DFT results

Within LAK, Ru in Fm-3m is found to have an elastic constant C44 of 230.3 GPa, a Poisson's ratio (Hill average) of 0.244, a longitudinal speed of sound in a polycrystal of 6.562 km/s, a transverse speed of sound in a polycrystal of 3.819 km/s and an elastic Debye temperature of 521.6 K. Measurements on Ru (P63/mmc) find a longitudinal speed of sound of 6530 m/s and a transverse speed of sound of 3.93 km/s (single crystal, 295 K). Measurements on Ru (hcp, P63/mmc) find a Poisson's ratio of 0.25. Measurements on Ru (hexagonal, P63/mmc) find a Debye temperature of 600 K.
NbMoN2 in P-3m1, No. 164 was studied in PBEsol (remark: without LO-TO splitting), where its highest zone-center phonon frequency equals 611 cm-1.
Within PBE, C15 LaNi2 in Fd-3m (-1% biaxial strain in the (110) plane) is found to have a density of 8.565 g/cm³, a mean distance to the nearest neighbour of 2.730 Å, a shortest distance from La to its first shell of neighbours of 3.014 Å, a longest distance from La to its first shell of neighbours of 3.191 Å and a strain normal to the (110) plane of 1.150 %.
Within PET-OMat-S (machine-learned potential), CdCo2O3 in I-4m2, No. 119 (remark: not the ground state) is found to have a bulk modulus of 115 GPa.
InP (+2.4% biaxial strain in the (110) plane, other dimensions held) was studied in LDA, where its calculated smallest direct gap equals 0.234 eV. Measurements on unstrained InP (zinc blende, F-43m) find a band gap of 1.34 eV (300 K).
Within rev-vdW-DF2, ZrSi4C3Ge2 in R3m is found to have a density of 4.429 g/cm³, a mean distance to the nearest neighbour of 2.108 Å, a lattice constant a of 3.072 Å, a lattice constant c of 52.97 Å and a mean distance from the Zr site to its first shell of neighbours of 2.203 Å.
Na7LiB4O10 in P1, No. 1 (-1% biaxial strain in the (001) plane) was studied in SevenNet-l3i5 (machine-learned potential), where its energy relative to the unstrained cell equals 0.442 meV/atom and its mean in-plane stress, positive in tension equals -0.620 GPa.
Hf2Ru2AsP in P-6, No. 174 was studied in LDA, where its lattice constant a equals 6.375 Å, its lattice constant c equals 7.667 Å, its density equals 12.28 g/cm³, its mean distance to the nearest neighbour equals 2.507 Å, its shortest distance from P to its first shell of neighbours equals 2.391 Å and its longest distance from P to its first shell of neighbours equals 2.704 Å.
Within PBEsol, Na3NbSe4 in I-43m (remark: doubtful) is found to have a mean electronic relative permittivity of 6.339 and a long-wavelength refractive index (mean over directions) of 2.518.
Within r²SCAN+D3(BJ), ordered Sn0.5Ge0.5Se2 in P-3m1, No. 164 (+2% biaxial strain in the (0001) plane) is found to have a strain normal to the (0001) plane of -1.851 %.
Within PBE, B27 FeB is found to have a lattice constant a of 5.443 Å, a lattice constant b of 2.948 Å, a lattice constant c of 4.005 Å, a density of 6.891 g/cm³, a mean distance to the nearest neighbour of 1.968 Å and a shortest distance from Fe to its first shell of neighbours of 2.144 Å. When FeB (Pnma) is measured, a = 5.505 Å (powder XRD, on the paper's own axes) and the density is 6.75 g/cm³.
Within PBE, cubic perovskite SrZrO3 is found to have a lowest optical phonon at the zone centre (negative if imaginary) of -68.29 cm⁻¹.
Within LDA, ZrTiCl8 in P2 (+0.5% biaxial strain in the (001) plane) (remark: doubtful) is found to have a hole mass (harmonic mean over directions) of 1.797 m_e.
Within PBEsol, RuCuAl4 in P21/m, No. 11 (+3% uniaxial strain along [001]) (remark: doubtful) is found to have a uniaxial stress, positive in tension of 4.488 GPa.
Within PBE, Li6ZnO4 in P42/nmc, No. 137 (+1.5% biaxial strain in the (001) plane) is found to have a lattice constant a of 6.667 Å, a lattice constant c of 4.645 Å, a density of 2.751 g/cm³, a mean distance to the nearest neighbour of 1.956 Å, a shortest distance from O to its first shell of neighbours of 1.927 Å and a longest distance from O to its first shell of neighbours of 2.138 Å.
A sheet of MoO3 (+0.5% uniaxial strain in its plane, at right angles to a shortest lattice vector) was studied in HSE03, where its ionization energy equals 9.46 eV.
hexagonal CdS (+2% biaxial strain in the (0001) plane) was studied in PBE, where its calculated smallest direct gap equals 1.038 eV. When unstrained CdS (wurtzite, P63mc) is measured, the band gap is 2.41 eV (direct).
1T-MnTe2 was studied in rev-vdW-DF2, where its volume equals 25.1 Å³/atom. Experimentally, MnTe2 (Pa-3) has a volume of 27.89 Å³/atom (diffraction).
Within MACE-MPA-0+D3(BJ) (machine-learned potential), LiZnSbS4 in I-4, No. 82 (at 0.5 GPa) is found to have an elastic constant C44 of 29.22 GPa, a Poisson's ratio (Hill average) of 0.300, a longitudinal speed of sound in a polycrystal of 4.157 km/s, a transverse speed of sound in a polycrystal of 2.220 km/s and an elastic Debye temperature of 262.5 K.
In2GaAlS6 in R3, No. 146 was studied in MACE-MPA-0 (machine-learned potential), where its elastic constant C44 equals 11.47 GPa, its Poisson's ratio (Hill average) equals 0.390, its longitudinal speed of sound in a polycrystal equals 4.711 km/s, its transverse speed of sound in a polycrystal equals 1.999 km/s and its elastic Debye temperature equals 246.5 K.
Within revPBE+D3(BJ), AgAlSSe in R3m (remark: doubtful) is found to have an elastic constant C44 of 4.86 GPa, a Poisson's ratio (Hill average) of 0.436, a longitudinal speed of sound in a polycrystal of 3.914 km/s, a transverse speed of sound in a polycrystal of 1.316 km/s and an elastic Debye temperature of 157.5 K.
Within PET-OMAD-S (machine-learned potential), GaAl2PAs2 in P3m1, No. 156 (at 1.5 GPa) is found to have a volume of 21.5 Å³/atom.
Within GFN1-xTB (tight binding), SiGe in P-6m2 (-1.6% uniaxial strain along [11-20]) is found to have an energy relative to the unstrained cell of 2.202 meV/atom and a uniaxial stress, positive in tension of -1.903 GPa.
Within PBE, ordered Hf0.6Zr0.4N in R-3m, No. 166 (-1.5% uniaxial strain along [010]) is found to have a density of states within about 0.2 eV of the Fermi level of 0.316 states/eV per atom, an energy relative to the unstrained cell of 3.263 meV/atom and a uniaxial stress, positive in tension of -5.530 GPa.